DFT results

Formula, Space group, System, Method, Remark, Result, experiment
beta-PbF2, -, under 2.5 GPa, DFT (PBEsol), -, cell length a 5.839 Å; volumetric mass density 8.183 g/cm3; average nearest-neighbor distance 2.528 Å; average Pb-site bond length (8 nearest neighbors) 2.528 Å, "PbF2 (fluorite, Fm-3m) at ambient pressure: density 7.763 g/cm³ (single crystal, 291 K); PbF2 (β, fluorite type, Fm-3m) at ambient pressure: a = 5.927 Å"
ThGa, Pnma, -0.75% uniaxial strain along [001], PET-MAD-S 1.6 (machine-learned potential), -, volume 24.7 Å^3/atom, unstrained ThGa (Pnma): volume 25.58 Å³/atom (diffraction)
Ge15C, Amm2, -, DFT (PBE), -, cell length a 3.986 Å; lattice constant b 15.85 Å; c-axis length 11.23 Å; volumetric mass density 5.157 g/cm3; average nearest-neighbor distance 2.367 Å, -
TaAg, "P4/nmm, #129", -, r2SCAN meta-GGA, -, volume 17.7 Å^3/atom, -
cubic SrTiO3, "Pm-3m, #221", under uniaxial strain of +1% in the [110] direction, PW91, -, volume 12.3 Å^3/atom, unstrained SrTiO3 (Pm-3m): volume 11.85 Å³/atom (diffraction)
ZrTaNb2N4, "Pmm2, #25", -, DFT (PBE), doubtful: it includes the strain energy of another functional's geometry, heat of formation -1.44 eV per atom, -
Al5B2N7, "R3m, #160", -, PET-OMAD-S (machine-learned potential), -, volume 9.2 Å^3/atom, -
YAgTe2, "P-421m, #113", under uniaxial strain of -2% in the [110] direction, MACE-MPA-0 (machine-learned potential), -, volume 29.6 Å^3/atom, -
Mn2Fe3, "Fmmm, #69", -, optB88-vdW, doubtful: it includes the strain energy of another functional's geometry, heat of formation 0.09 eV per atom, -
AgGaSSe, "P3m1, #156", -, PBE+D3(BJ), -, heat of formation -0.04 eV per atom, -
LuInAl2O6, "Cm, #8", -, DFT (PBEsol), -, average electron effective mass 0.34 m_0, -
SnSi5C2Ge4, Cm, +2.4% uniaxial strain along [100], DFT-LDA, -, DOS within ~0.4 eV of E_F 0.068 states/eV per atom; strain-induced change in total energy 4.652 meV/atom; tension-positive uniaxial stress 3.534 GPa, -